{"formula": "C4H5N3O2", "sg": "P1", "case": "-1% uniaxial strain along [010]", "xc": "DD-r2SCANH", "theoretical E_g [eV]": 5.0}
{"formula": "WIrCoCu", "sg": "F-43m, cubic", "case": "at a pressure of 6 GPa", "xc": "HSE06", "theoretical E_g [eV]": 0.0}
{"formula": "BaRu2BiP", "sg": "I4mm, tetragonal", "xc": "PET-OMAD-S (machine-learned potential)", "Voigt–Reuss–Hill shear modulus [GPa]": 40.34, "Hill Young's modulus E_H [GPa]": 100.5, "single-crystal elastic constant C11 [GPa]": 141.9, "single-crystal elastic constant C12 [GPa]": 49.01, "single-crystal elastic constant C13 [GPa]": 46.90, "single-crystal elastic constant C33 [GPa]": 66.25}
{"formula": "AgCdSbS4", "sg": "I-4", "xc": "LDA", "remark": "doubtful: it relaxed to a cell whose proportions differ from the given one's by over 8%; without LO-TO splitting", "highest Γ-point phonon frequency [cm⁻¹]": 346}
{"formula": "SnAl2O4", "sg": "Cmcm, orthorhombic", "xc": "DD-r2SCANH", "theoretical minimum direct energy gap [eV]": 3.192}
{"formula": "CaRh3Ge2", "sg": "P6/mmm, hexagonal", "xc": "PET-MAD-S 1.6 (machine-learned potential)", "compression modulus [GPa]": 144}
{"formula": "PbRh2S6", "sg": "P-31m", "xc": "PBEsol", "compression modulus [GPa]": 90}
{"formula": "GaAlAs2", "sg": "P3m1", "xc": "evGW0@PBEsol", "theoretical E_g [eV]": 1.7}
{"formula": "CaPdCuGa2", "sg": "I-4m2, tetragonal", "xc": "PBEsol", "heat of formation [eV atom⁻¹]": -0.5}
{"formula": "Hf5Ga3", "sg": "P6_3/mcm, hexagonal", "case": "+1.6% equibiaxial strain in (0001)", "xc": "optB88-vdW", "theoretical E_g [eV]": 0.0}
{"formula": "Mo2ReSnS8", "sg": "Pmm2", "case": "Pmm2 order with 57% unlike pairs", "xc": "HSEsol", "theoretical E_g [eV]": 0.0}
{"formula": "Rh2NiCuAl4", "sg": "Amm2, orthorhombic", "xc": "PBEsol", "heat of formation [eV atom⁻¹]": -0.8}
{"formula": "C28H20N2O4", "sg": "C2/c, monoclinic", "case": "at a pressure of 3 GPa", "xc": "r2SCAN+D3(BJ)", "cell parameter a [angstrom]": 22.57, "unit cell dimension c [angstrom]": 15.47, "crystal density [g/cm^3]": 1.688, "average nearest-neighbour interatomic distance [angstrom]": 1.156, "smallest first-neighbour distance of nitrogen [angstrom]": 1.376, "maximum distance from N to its first-shell neighbors [angstrom]": 1.445, "experiment": "C28H20N2O4 (C2/c): a = 23.385, b = 5.364, c = 17.487 Å (single crystal, 123 K, single-crystal X-ray diffraction, on the paper's own axes)"}
{"formula": "C6N4", "sg": "P21/c", "xc": "HSE03", "theoretical E_g [eV]": 3.0}
{"formula": "SnZn3", "sg": "Pm-3m, cubic", "case": "using the SnNi3 cell parameters", "xc": "r2SCAN", "single-crystal elastic constant C44 [GPa]": 45.77, "polycrystalline Poisson's ratio ν (Hill average)": 0.391, "polycrystalline longitudinal sound velocity [km s⁻¹]": 6.085, "aggregate shear-wave velocity V_S [km s⁻¹]": 2.571, "θ_D from elastic constants [K]": 372.3}
{"formula": "Ga6PAs5", "sg": "Cm", "case": "-3% biaxial strain in the (010) plane", "xc": "GFN1-xTB (tight binding)", "average volume per atom [Å3/atom]": 23}
{"formula": "HfPd2In", "sg": "P4/mmm, tetragonal", "case": "(001) in-plane biaxial strain of +1.6%, no out-of-plane cell relaxation", "xc": "LDA", "theoretical E_g [eV]": 0.0, "experiment": "unstrained HfPd2In (Heusler, Fm-3m): band gap = 0 eV (a metal, no gap)"}
{"formula": "PtPd15", "sg": "P-6m2, hexagonal", "xc": "HSE06", "remark": "doubtful: it includes the strain energy of another functional's geometry", "heat of formation [eV atom⁻¹]": 0.0}
{"formula": "MoRuCoAl9", "sg": "R3, rhombohedral", "xc": "LDA", "net magnetic moment μ [μ_B/atom]": 0.1}
{"formula": "LiSbO2", "sg": "P2_1/m, monoclinic", "xc": "MACE-MPA-0+D3(BJ) (machine-learned potential)", "remark": "doubtful: it relaxed to a cell whose proportions differ from the given one's by over 8%", "compression modulus [GPa]": 36}
{"formula": "MgC2", "sg": "P4_2/mnm, tetragonal", "case": "+1.5% equibiaxial strain in (110)", "xc": "GW (G0W0@r2SCAN)", "theoretical E_g [eV]": 4.7}
{"formula": "Mg4Pt2GaPb", "sg": "P-6m2", "case": "on the lattice of Mg4Pt2GaGe", "xc": "r2SCAN", "DOS within ~0.2 eV of E_F [states/eV per atom]": 0.147}
{"formula": "Sc5Ir4Pd", "sg": "P4/mmm", "xc": "MACE-MPA-0 (machine-learned potential)", "compression modulus [GPa]": 148}
{"formula": "Ag3Pd3Sn2", "sg": "R3m, rhombohedral", "case": "+6.75% [0001]/[1-100] shear strain", "xc": "WC", "DOS within ~0.2 eV of E_F [states/eV per atom]": 0.337, "E(ε) − E(0) [meV atom⁻¹]": 6.849, "shear stress [GPa]": 1.897}